1. Ru6NiCu2Al5 in P4mm: PET-OMat-S (machine-learned potential) formation energy -0.3 eV/atom
2. IrCoNi2Al4 in R-3m, Pd substituting for Ir, 1 in 4: LDA (remark: doubtful: it includes the strain energy of another functional's geometry) substitution energy E_sub 0.1 eV
3. V3Cr4 in R-3, no. 148, substitutional Ti impurity at the Cr site (Ti_Cr) (next to 8 Cr), 1 in 16: HSE06 (remark: doubtful: it relaxed to a cell whose proportions differ from the given one's by over 8%) substitution energy E_sub -0.7 eV
4. IrPtSn4 in P4/mmm, Cu substituting for Ir, 1 in 4: HSE06 (remark: doubtful) density of electronic states g(E) within roughly 0.4 eV on either side of the Fermi level 0.267 states/eV per atom
5. L10 CoPt in P4/mmm, As substituting for Co, 1 in 16: r2SCAN+rVV10 (remark: doubtful: it includes the strain energy of another functional's geometry) substitution energy E_sub 0.3 eV
6. Mn4CuS8 in F-43m, no. 216, (001) facet, 13.8 Å film: WC (remark: not the ground state) magnetization M 0.9 μB/atom
7. Pt5GaAs in P4/mmm, no. 123, neutral Pt-on-As antisite defect (Pt_As), 28-atom cell: v2-sregTM density of electronic states g(E) within roughly 0.4 eV on either side of the Fermi level 0.504 states/eV per atom
8. Hf2Nb2TiC5 in R3m, no. 160, substitutional W impurity at the Ti site (W_Ti), 1 in 4: PET-MAD-S 1.6 (machine-learned potential) substitution energy E_sub 1.9 eV
9. barium hydride chloride in P4/nmm, no. 129: r2SCAN G_VRH 19.21 GPa, E_VRH 48.89 GPa, C11 66.19 GPa, C12 20.91 GPa, C13 25.92 GPa, C33 47.50 GPa
10. lonsdaleite silicon, (10-11) facet, 13.2 Å film, hydrogen-capped: HSE06 theoretical Eg 1.3 eV; vs measured: bulk Si (4-layer polytype, P63/mmc): band gap = 1.2 eV (optical transmission)
11. La4PoTe3 in Pm-3m, neutral La vacancy (next to 6 Te), 32-atom cell, from the pure elements: r2SCAN (remark: doubtful) ΔEf 1.6 eV
12. CaAs2 in Pnma, (010) surface, 7.6 Å film: r2SCAN nearest-neighbor distance averaged over all atoms 2.594 Å, slab thickness between the outermost nuclei 6.067 Å, minimum interatomic distance 2.416 Å
13. YAgOSe in R-3m, Cl substituting for Se, 1 in 8: HSE06 (remark: doubtful: the moment doesn't fit the electron count, so bands are partly filled on this k-mesh) theoretical largest spacing between adjacent energy levels near the Fermi level 0.457 eV, theoretical highest occupied to lowest unoccupied eigenvalue gap 0.000 eV, total spin magnetic moment of the cell 0.750 μB, maximum site-projected spin moment 0.077 μB
14. Cu3P2O8 in R3, no. 146, substitutional Sb impurity at the P site (Sb_P) (site 2 of 2), 1 in 4: HSE06 (remark: not the ground state; doubtful: it includes the strain energy of another functional's geometry) substitution energy E_sub 4.5 eV
15. Nb2Pt9Au in P4/mmm, no. 123, neutral H in an interstitial position (H_i), 24-atom cell, from the pure elements: r2SCAN ΔEf 0.6 eV
16. titanium disilicide in P3212, no. 153, substitutional Nb impurity at the Ti site (Nb_Ti), 1 in 9: r2SCAN substitution energy E_sub -0.2 eV